Simulation summary

Within r²SCAN+D3(BJ)-ATM, TiIr₂ (space group Pnma) is found to have a V/N of 14.5 Å^3/atom.

Within DFT-PBEsol, LaFeCN (space group P4/nmm) is found to have a V/N of 11.9 Å^3/atom.

Within DFT-r2SCAN, FePd₃Ag (space group Cmcm) is found to have a V/N of 14.9 Å^3/atom.

ordered PbS₀.₂₅Se₀.₂₅Te₀.₅ (space group Pmmm) was studied in PET-OMAD-S (machine-learned potential), where its V/N equals 30.5 Å^3/atom.

CdHg3Zn4Se8 (space group P3m1) (-0.8% biaxial strain in the (10-10) plane) was studied in Stillinger-Weber (force field), where its V/N equals 25.0 Å^3/atom.

dry ice (CO₂) was studied in r²SCAN+D3(BJ), where its V/N equals 13.8 Å^3/atom. In the lab, it shows a volume of 14.82 Å³/atom (150 K, diffraction).

Within DFT-r2SCAN, V2MnSn5Si (space group C2) is found to have a V/N of 19.5 Å^3/atom.

Within PET-OMat-S (machine-learned potential), SrFeCr₂O₈ (space group P3̄m1) (uniaxial strain ε = -2% along [112̄0]) is found to have a V/N of 15.1 Å^3/atom.

Within EAM (force field), Fe₆PtNi (space group P4/mmm) (ordered, space group P4/mmm, 33% unlike pairs) (remark: doubtful: it relaxed to a cell whose proportions differ from the given one's by over 8%) is found to have a V/N of 11.5 Å^3/atom.

Within r²SCAN+SOC, UNi₄Zn (space group F4̄3m) (+0.8% isotropic strain within the (001) plane) is found to have a V/N of 13.2 Å^3/atom.

ZnTi₂O₄ (space group Cmcm) was studied in SevenNet-0 (machine-learned potential), where its V/N equals 10.1 Å^3/atom.

Ti6Al2O (space group P-3m1) (at 3 GPa) was studied in vdW-DF-cx, where its V/N equals 14.6 Å^3/atom.